GeSiO₄ in Cmmm, no. 65, +1% [100] uniaxial strain by PBEsol -> lattice constant a 6.123 Å, lattice constant b 6.136 Å, lattice constant c 2.775 Å, density 5.247 g/cm³, mean distance to the nearest neighbour 1.814 Å, shortest distance from Si to its first shell of neighbours 1.795 Å
Na2La2SbCl5 in I4/mmm, at 2 GPa by PBE+D3(BJ) -> volume 30 Å³/atom
8H-zinc monosulfide, P63mc (form 1) before relaxation by PBEsol -> formation energy -0.8 eV/atom [lab value: ZnS (F-43m): formation enthalpy = -206 kJ/mol (298 K, thermochemical tables)]
TaNbN₂ in C2/m, no. 12, -0.8% [100] uniaxial strain by PBE -> density of states within about 0.2 eV of the Fermi level 0.358 states/eV per atom, energy relative to the unstrained cell 0.638 meV/atom, uniaxial stress, positive in tension -2.232 GPa
Ga₃AlP₃As in Cm, no. 8, +1.5% equibiaxial strain in (001) by LDA -> volume 21 Å³/atom
AgAl in Pmmn, no. 59, +2.4% equibiaxial strain in (010) by EAM (force field) (remark: doubtful: it relaxed to a cell whose proportions differ from the given one's by over 8%; without LO-TO splitting) -> highest zone-center phonon 253 cm-1
SmKO₂ in P6₃/mmc, no. 194 by SevenNet-0 (machine-learned potential) -> volume 20 Å³/atom
Y₃TiO₆ in P6̄2m, no. 189, +2% biaxial strain in (0001), no Poisson relaxation by r²SCAN -> magnetic moment 0.1 μB/atom
SnSi6C7 in R3m, +2% biaxial strain in the (0001) plane by r²SCAN -> hole mass (harmonic mean over directions) 0.619 m_e, energy relative to the unstrained cell 14.36 meV/atom, mean in-plane stress, positive in tension 10.07 GPa
WRhCo₂ in P4/mmm, no. 123, lattice parameters set to TaRhCo₂ values by PBE -> magnetic moment 0.2 μB/atom
NaLiCl₂ in P4/mmm, no. 123, -4.5% biaxial strain in (001), no Poisson relaxation by PBE -> energy relative to the unstrained cell 21.34 meV/atom, mean in-plane stress, positive in tension -4.116 GPa
Cu2InAlO4 in P-6m2, +1% uniaxial strain along [0001] by PBEsol -> lattice constant a 3.057 Å, lattice constant c 23.31 Å, density 5.860 g/cm³, mean distance to the nearest neighbour 1.904 Å, shortest distance from Cu to its first shell of neighbours 1.847 Å, longest distance from Cu to its first shell of neighbours 1.857 Å
barium zinc oxysulfide (BaZnOS) in Cmcm, no. 63, uniaxial ε_[100] = -3%, ε⊥ = 0 by HSE06 -> calculated band gap 3.4 eV [lab value: unstrained BaZnOS (Cmcm): band gap = 3.9 eV (powder, diffuse reflectance)]
melilite-type Ba₂CoSi₂O₇ by PBE+U -> largest spin moment on one atom 2.720 μB
iron monoaluminide (FeAl) in Pm3̄m, no. 221, +1.6% biaxial strain in (001), no Poisson relaxation by revPBE -> density of states within about 0.2 eV of the Fermi level 1.195 states/eV per atom, mean Fermi velocity 2.814 10⁵ m/s, spin polarisation near the Fermi level -78.83 %, largest spin moment on one atom 0.782 μB, energy relative to the unstrained cell 6.931 meV/atom, mean in-plane stress, positive in tension 5.485 GPa [lab value: unstrained FeAl (Pm-3m): ordered moment = 0 μB (for Fe)]
zincblende gallium mononitride in F4̄3m, no. 216 by PBEsol -> formation energy -0.6 eV/atom [lab value: GaN (P63mc): formation enthalpy = -130 kJ/mol (a quantity whose measured values have been debated)]
Li₂TaSbO₆ in R3, no. 146, +2.4% equibiaxial strain in (112̄0) by RPBE (remark: doubtful) -> electron effective mass 0.65 m_e
Ge₂SbAlSe₅ in P3m1, no. 156, +1.6% equibiaxial strain in (0001) by rev-vdW-DF2 -> strain normal to the (0001) plane -1.453 %
SnAsGe₂ in Pmm2, no. 25 by MACE-MPA-0 (machine-learned potential) -> formation energy 0.2 eV/atom
lead zirconate titanate 50/50 (Pb₂ZrTiO₆) in P4mm, no. 99, +2.4% equibiaxial strain in (001) by HSE06 -> calculated smallest direct gap 3.184 eV
HfSn₂SSe₅, two-dimensional crystal, in-plane εxx = εyy = -0.75% by LDA -> electron affinity 5.7 eV
cubic zirconium(IV) carbide by PET-MAD-S 1.6 (machine-learned potential) -> volume 13 Å³/atom [lab value: volume = 12.98 Å³/atom (298 K, diffraction)]
2H-gallium monoarsenide, uniaxial ε_[0001] = +1.5%, ε⊥ = 0 by PW91 -> lowest optical phonon at the zone centre (negative if imaginary) 57.34 cm⁻¹
BiSb₃Se₃Te₃ in R3m, no. 160 by PET-MAD-S 1.6+D3(BJ) (machine-learned potential) -> formation energy -0.3 eV/atom